Calculated properties

With r2SCAN+D3(BJ)-ATM, we obtain for CsLaS2O8 [P-3m1, #164] a cell volume per atom of 19.6 A^3/atom. Measurements on CsLaS2O8 (P21/c) find a volume of 15.53 Å³/atom (diffraction).

With MACE-MPA-0 (machine-learned potential), we obtain for Sc2In2O [R-3m, #166] a G_H of 22.29 GPa, an E_Hill of 60.84 GPa, a single-crystal elastic constant C11 of 144.3 GPa, a single-crystal elastic constant C12 of 51.27 GPa, a single-crystal elastic constant C13 of 31.97 GPa and a single-crystal elastic constant C33 of 156.8 GPa.